First-principles data

## NbIr3 (space group Pm-3m)
PET-MAD-S 1.6 (machine-learned potential) results
volume: 14.8 Å³/atom
measured: volume = 14.72 Å³/atom (diffraction)

## ZrSc5C3 (space group Cm)
HSE06 hybrid DFT results
volume: 17.4 Å³/atom

## MgCd2ZnSO3 (space group Pm), +1.6% [010] uniaxial strain
SevenNet-0 (machine-learned potential) results
volume: 16.5 Å³/atom

## RhO2F6 (space group P-1), pressurized to 8 GPa
MACE-MPA-0+D3(BJ) (machine-learned potential) results
volume: 11.2 Å³/atom
measured: RhO2F6 (P-1) at ambient pressure: volume = 12.90 Å³/atom (diffraction)

## CaY4 (space group I4/m)
vdW-DF3-opt2 results
volume: 32.3 Å³/atom

## L12 Mg3In (space group Pm-3m)
r2SCAN meta-GGA results
volume: 22.2 Å³/atom

## InAlPSb (space group Pmm2)
DFT (PBEsol) results
volume: 26.8 Å³/atom

## WTi (space group Fd-3m)
DFT (PBEsol) results
volume: 15.7 Å³/atom

## TiW2MoS2Se6 (space group Pmm2)
DFT-LDA results
volume: 18.9 Å³/atom

## In4GaPAs4 (space group R3m), +3% biaxial strain in the (0001) plane
PET-OMat-S (machine-learned potential) results
volume: 29.1 Å³/atom

## HfTa2C3 (space group Immm)
DFT (PBEsol) results
volume: 11.3 Å³/atom

## ScMg3 (space group P63/mmc)
OFR2 results
volume: 22.3 Å³/atom

## ZrSi2 (space group Cmcm)
HSE06 hybrid DFT results
volume: 16.5 Å³/atom
measured: volume = 16.71 Å³/atom (diffraction)

## Ti3WPd2 (space group Cmmm), at 4.5 GPa
DFT (PBEsol) results
volume: 14.9 Å³/atom

## TaFeIr2 (space group I-4m2)
HSE06 hybrid DFT results
remark: not the ground state
volume: 14.7 Å³/atom

## NbPO5 (space group P4/nmm), (100) biaxial strain, ε = +0.8%
DFT (PBEsol) results
volume: 12.3 Å³/atom
measured: unstrained NbPO5 (P4/n): volume = 11.97 Å³/atom (diffraction)

## InGa5Bi6 (space group P3m1), pressurized to 2 GPa
DFT (PBEsol) results
volume: 31.3 Å³/atom

## Ca3IrAl3Si2 (space group P-62m)
DFT (PBEsol) results
volume: 19.4 Å³/atom

## V2Al3 (space group P4/m)
DFT-LDA results
volume: 13.8 Å³/atom

## Fe3PdO (space group Pm-3m)
r2SCAN meta-GGA results
volume: 11.8 Å³/atom

## β-Bi2Ti4O11, +0.5% [010] uniaxial strain
r2SCAN meta-GGA results
volume: 12.2 Å³/atom
measured: unstrained Bi2Ti4O11 (C2/m): volume = 12.24 Å³/atom (diffraction)

## Ta2V3C2N3 (space group P-6m2)
r2SCAN+D3(BJ) results
volume: 9.6 Å³/atom

## BaSr5S2Se4 (space group C2/m)
r2SCAN meta-GGA results
volume: 30.7 Å³/atom

## Cs2Ag2SeTe (space group P-6m2)
DFT-LDA results
volume: 31.8 Å³/atom

## Ta2WRu (space group F-43m)
PET-OMAD-S (machine-learned potential) results
volume: 15.9 Å³/atom

## Ni2PdGe (space group P4/mmm)
N12 results
volume: 12.2 Å³/atom

## CsCl-type CoSi
DFT (PBEsol) results
volume: 10.4 Å³/atom

## Ba4CaTe5 (space group R-3m)
PET-OMat-S (machine-learned potential) results
volume: 42.0 Å³/atom

## SO2 (space group Aea2)
PET-OMAD-S+D3(BJ) (machine-learned potential) results
volume: 16.9 Å³/atom
measured: volume = 18.45 Å³/atom (143 K, diffraction)

## Ge2BiGaTe5 (space group Cm)
rev-vdW-DF2 results
volume: 32.4 Å³/atom

## Cd2C3 (space group C2/m)
HSE06 hybrid DFT results
volume: 15.1 Å³/atom

## Ag2Cu2InSn (space group I4mm)
HSE06 hybrid DFT results
volume: 18.5 Å³/atom